Computed values

We ran r2SCAN on Ti2InN [P63/mmc] (no spin) and found that its atomic volume is 14.3 Å3/atom.
We ran PBEsol on ZnNi2O4 [I4_1/a, tetragonal] and found that its atomic volume is 9.7 Å3/atom.
We ran vdW-DF-cx on CuSbSe [Pmn2_1, orthorhombic] and found that its atomic volume is 20.9 Å3/atom.
When Ba2MnTeO6 [Fm-3m, cubic] is calculated with r²SCAN+U, the atomic volume is 13.9 Å3/atom. As measured, it has a volume of 13.82 Å³/atom (2 K, diffraction).
When Ti2SiC [P6_3/mmc, hexagonal] is calculated with r2SCAN, the atomic volume is 12.9 Å3/atom.
When CuZnTe2 [I-42d, tetragonal] is calculated with r²SCAN+rVV10, the atomic volume is 26.2 Å3/atom.
We ran r²SCANh on Ta3O8 [Pmma, orthorhombic] and found that its atomic volume is 13.3 Å3/atom. When it is measured, the volume is 13.02 Å³/atom (diffraction).
When Hf4CN3 [R-3m, rhombohedral] is calculated with PBEsol, the atomic volume is 11.6 Å3/atom.
When Nb3N2 [Immm, orthorhombic] is calculated with r2SCAN, the atomic volume is 12.4 Å3/atom.
We ran r2SCAN on FeZn [P4/nmm] and found that its atomic volume is 12.8 Å3/atom.
When K2TeS4 [C2/m, monoclinic] is calculated with r²SCAN+rVV10, the atomic volume is 26.4 Å3/atom.
We ran r2SCAN on RuNbO4 [C2/m, monoclinic] and found that its atomic volume is 11.2 Å3/atom.
When Ag2CuAsSe4 [I-42m, tetragonal] is calculated with r2SCAN, the atomic volume is 24.3 Å3/atom.
We ran r2SCAN on chalcopyrite cadmium silicon diarsenide and found that its atomic volume is 23.9 Å3/atom.
When SrCo4B4 [P42/n] is calculated with r2SCAN, the atomic volume is 10.5 Å3/atom.
We ran r²SCAN+U+rVV10 on VO(OH)2 [C2/c] and found that its atomic volume is 8.3 Å3/atom.
When LiYS2 [R-3m, rhombohedral] is calculated with r²SCAN+rVV10, the atomic volume is 20.1 Å3/atom.
When Fe3SnC [Pm-3m] is calculated with PBEsol, the atomic volume is 10.8 Å3/atom.
When zirconium trisulphide [P2_1/m, monoclinic] is calculated with r²SCAN+rVV10, the atomic volume is 20.9 Å3/atom.
When Rb2MnSe3 [Cmcm] is calculated with r2SCAN, the atomic volume is 31.3 Å3/atom.
We ran r²SCAN+U on lithium metatantalate [R-3c, rhombohedral] and found that its atomic volume is 10.6 Å3/atom. Experiment gives LiTaO3 (R3c) a volume of 10.57 Å³/atom (293 K, diffraction).
We ran r²SCAN+rVV10 on RbLiPbO3 [P2_1/m, monoclinic] and found that its atomic volume is 15.3 Å3/atom.
When Rb2CrSe3 [C2/c] is calculated with r2SCAN, the atomic volume is 31.6 Å3/atom.
When BaHf(BO3)2 [R-3c, rhombohedral] is calculated with r2SCAN, the atomic volume is 13.0 Å3/atom. As measured, BaHf(BO3)2 (R3c) has a volume of 13.00 Å³/atom (295 K, diffraction).
We ran r2SCAN on Sr2Ga3 [Cmcm, orthorhombic] and found that its atomic volume is 27.9 Å3/atom.
When YReFe11 [Imm2] is calculated with r2SCAN, the atomic volume is 13.3 Å3/atom.
We ran r2SCAN on Dy2FeSi2 [C2/m, monoclinic] and found that its atomic volume is 19.3 Å3/atom.
We ran r2SCAN on TbMnSi [P4/nmm, tetragonal] and found that its atomic volume is 19.4 Å3/atom. Measurements on it find a volume of 19.09 Å³/atom (diffraction).
When YCu4Al2 [Cmmm, orthorhombic] is calculated with r2SCAN, the atomic volume is 15.7 Å3/atom.
When CoRu3 [P6_3/mmc, hexagonal] is calculated with r2SCAN, the atomic volume is 12.8 Å3/atom.
We ran r2SCAN on Sn5Se6 [C2/m] and found that its atomic volume is 27.7 Å3/atom.
When hR24-WB3 [R-3m] is calculated with r2SCAN, the atomic volume is 9.1 Å3/atom.